Simulation summary

## HfTiCSi [Pm], (100) in-plane biaxial strain of +1%
PET-OMAD-S (machine-learned potential) results
strain-induced change in total energy: 2.864 meV per atom
average of the two in-plane principal stresses (tension taken as positive): 3.247 GPa

## Ag7Pb [Fm-3m]
HSE results
remark: without LO-TO splitting
top zone-centre optical mode: 147 cm^-1

## Zr3GeO8 [I-42m], sheared by +3.6% between the [001] and [110] axes
N12 results
strain-induced change in total energy: 1.198 meV per atom
τ_shear: 1.028 GPa

## Ga5N2P2As [Imm2], ε_[010] = -2%, uniaxial
MACE-MPA-0 (machine-learned potential) results
strain-induced change in total energy: 2.296 meV per atom
tension-positive uniaxial stress: -2.087 GPa

## SbF3 [Ama2]
MACE-MPA-0+D3(BJ) (machine-learned potential) results
atomic volume: 16.9 A^3/atom
measured: volume 16.76 Å³/atom (diffraction)

## ordered Sn0.0625Ge0.8125Si0.125 [P3m1]
HSE results
calculated band gap: 0.23 eV

## rock-salt indium monoselenide, at a pressure of 1.5 GPa
SG4 results
atomic volume: 23.7 A^3/atom

## Ag2CdZn3Ga2S8 [P1], at a pressure of 6 GPa
TASK results
calculated E_g (direct): 3.194 eV